DFT results

Compound  Symmetry  Functional  Calculated band gap [eV]  experiment
IrPtP  F-43m  r²SCAN  0.00  -
tetragonal Ti₂SiAs₃  P4̄m2  r²SCAN  0.00  -
orthorhombic AlZnTi  Imma  r²SCAN  0.00  -
Ba2NiH6  C2/m  r2SCAN+rVV10  1.74  -
monoclinic AuNaS₂  C2/m  r²SCAN  0.74  -
Zn2NBr  Pna21  DD-r2SCANH with spin-orbit coupling  3.94  band gap 3.28 eV
cubic NbBa₂TlO₆  Fm3̄m  DD-r2SCANH with spin-orbit coupling  4.30  -
orthorhombic AgSr  Cmcm  PBE  0.00  -
trigonal Ga₂MgBr₈  P3̄m1  HSE06  3.25  -
orthorhombic bismuth selenide iodide  Pnma  HSE06  2.19  band gap 1.32 eV (SbSI type)
TlSr2NbO6  R-3  HSE06  3.73  -
SiCH2Br2  C2/m  HSE06  4.76  -
NaBiS2  Cccm  r2SCAN+rVV10  1.14  NaBiS2 (alloy, Fm-3m): band gap 1.4 eV (nanostructure, optical absorption)
trigonal CaTl₂S₂  P3̄m1  r2SCAN+rVV10  1.25  -
monoclinic tritin tetraoxide  C2/m  HSE06  1.88  Sn3O4 (phase not stated): optical gap 2.62 eV (hydrothermally grown microspheres)
monoclinic cadmium metavanadate  C2/m  PBE0  5.07  -
tetragonal CdCaO₂  I4₁/amd  HSE06  2.52  Cd0.5Ca0.5O (alloy, Fm-3m): optical gap 2.83 eV
tetragonal SnSr₄S₅  I4/mmm  HSE06  1.16  -
ZnAlSbTe  R3m  r²SCAN  1.62  -
Pb3I4Br2  R-3m  rev-vdW-DF2  2.08  -
orthorhombic barium hexafluoroplumbate(IV)  Cmme  G0W0 with spin-orbit coupling  6.24  -
orthorhombic dipotassium trisulfide  Cmc2₁  PBEsol  1.21  -
K3Ba3AsP2  P-62m  HSE06  1.25  -
BaYAgS3  C2/m  r²SCAN  1.27  -
tetragonal PdK₂H₅  P4/mmm  r2SCAN+rVV10  2.74  -
LiInO2  I41/amd  HSE06  3.40  band gap 4.0 eV (tetragonal, powder, UV-vis diffuse reflectance)
hexagonal AlBaGe  P6̄m2  rev-vdW-DF2  0.00  band gap 0 eV (a metal, no gap)
cubic RaLiF₃  Pm3̄m  an optimally tuned hybrid with spin-orbit coupling  11.39  -
NaSnN  P63mc  HSE06  1.79  -
orthorhombic perovskite lanthanum gallium oxide  -  r²SCAN  4.39  band gap 4.4 eV (orthorhombic perovskite)
orthorhombic ZrCuKSe₃  Cmmm  HSE06  0.93  ZrCuKSe3 (Cmcm): band gap 0.9 eV (powder, diffuse reflectance)
trigonal Re₂WRb₄O₁₂  P3̄  r²SCAN  2.65  -